Simulation summary

crystal, symmetry, case, measured, functional, remark, result
GeBi2Sb2Te7, P3m1, -, -, HSE06@PBE, "doubtful: the step to a band edge, which was taken from another method's bands, may not hold here", calculated energy band gap 0.48 eV
Mg2TlAlCl8, Cmmm, at 0.5 GPa, -, PBE+D3, -, electron effective mass m* 0.57 m_e
Ta2W, Fmmm, "+1.5% uniaxial strain along [100], other dimensions held", -, PBEsol+SOC, -, calculated energy band gap 0.00 eV
Ba3SiS, Pm-3m, -, -, SevenNet-0 (machine-learned potential), -, compression modulus 23 GPa
K4ZnCSe, R3m, -3% biaxial strain in the (0001) plane, -, GGA-PBE, -, strain component in the direction normal to (0001) 1.230 %
PbSiGe2, P-4m2, -1% uniaxial strain along [110], -, GGA-PBEsol, -, volume 25.8 Å³/atom
rutile TiO2, P42/mnm, "-3% biaxial strain in the (001) plane, other dimensions held", "unstrained TiO2 (rutile, P42/mnm): smallest direct gap = 3.2 eV", HSEsol, -, calculated minimum direct band gap 3.386 eV
HfWMo2N4, P2/m, +4.5% shear strain between [010] and [100], -, GGA-PBE, -, density of states within about 0.2 eV of the Fermi energy 0.451 states/eV per atom; strain energy 9.514 meV atom⁻¹; σ_shear 6.380 GPa
Hf4Co7Ge6, Im-3m, -1.5% biaxial strain in the (110) plane, -, GGA-PBE, -, calculated energy band gap 0.00 eV
LaCuCoGe2, I-4m2, -, -, LDA, -, total magnetic moment per atom 0.16 μ_B/atom
ZrWMo2S8, Pmm2, "+2% uniaxial strain along [100], other dimensions held", -, GFN1-xTB (tight binding), doubtful: it relaxed to a cell whose proportions differ from the given one's by over 8%, density of states within about 0.4 eV of the Fermi energy 0.337 states/eV per atom; strain energy 3.215 meV atom⁻¹; uniaxial stress σ (positive in tension) 2.665 GPa
LaMn2Ge2, I4/mmm, spins ferromagnetic, -, revPBE, doubtful: it includes the strain energy of another functional's geometry, formation energy per atom -0.42 eV/atom
GeSi3C3Sn, P3m1, +1% uniaxial strain along [1-100], -, GFN1-xTB (tight binding), -, volume 14.4 Å³/atom
Zn2SSe, P3m1, -4.5% biaxial strain in the (0001) plane, -, GGA-PBEsol, -, hole conductivity effective mass (directional harmonic mean) 0.353 m_e; strain energy 41.03 meV atom⁻¹; mean biaxial stress (tension positive) -7.214 GPa
SnGeO4, P-421m, -, -, GGA-PBE, -, energy relative to the Cmmm ordering -9.398 meV atom⁻¹
SnMo3Se8, Imm2, -, -, PBE+D3(BJ), -, volumetric mass density 6.775 g/cc; average nearest-neighbor distance ⟨d_NN⟩ 2.554 Å; length of lattice vector a 3.344 Å; cell parameter along the b axis 25.03 Å; c lattice constant 6.081 Å; Sn-site bond length averaged over the 6 nearest neighbours 2.706 Å
Cu2MnSiTe4, I-42m, at 4 GPa, -, LDA, -, density of states within about 0.2 eV of the Fermi energy 0.235 states/eV per atom; spin polarization near the Fermi level 1.73 %; maximum site-projected spin moment 3.693 Bohr magnetons
BaSrTi2O6, P4mm, -, "BaSrTi2O6 (alloy, Pm-3m): band gap = 3.46 eV (film, optical absorption edge)", RPBE, -, calculated energy band gap 1.78 eV
AgAl, P-6m2, -, -, GGA-PBE, -, density of states within about 0.2 eV of the Fermi energy 0.239 states/eV per atom; mean Fermi speed 10.02 10⁵ m/s
GeSi5N8, I-4, "+1.6% biaxial strain in the (001) plane, other dimensions held", -, GGA-PBE, -, strain energy 8.195 meV atom⁻¹; mean biaxial stress (tension positive) 8.169 GPa
NiAs-type PdSb, -, "+4.5% biaxial strain in the (10-10) plane, other dimensions held", -, MACE-MPA-0 (machine-learned potential), without LO-TO splitting, top zone-centre optical mode 133 cm⁻¹
WNbC2, P4/mmm, -, -, PET-OMat-S (machine-learned potential), -, elastic stiffness constant C44 126.0 GPa; Poisson's ratio (Hill) 0.280; v_L (polycrystal) 6.828 km/s; aggregate shear-wave velocity V_S 3.776 km/s; θ_D from elastic constants 564.3 K
Co2InSb, P21, +1.5% uniaxial strain along [001], -, r²SCAN, -, maximum first-shell Co–neighbour separation r_max 3.322 Å; ⟨ε_⊥⟩ -0.481 %
Ni8GeSi7, Cm, -0.8% biaxial strain in the (001) plane, -, r²SCAN, -, maximum first-shell Ge–neighbour separation r_max 2.693 Å; strain component in the direction normal to (001) 0.696 %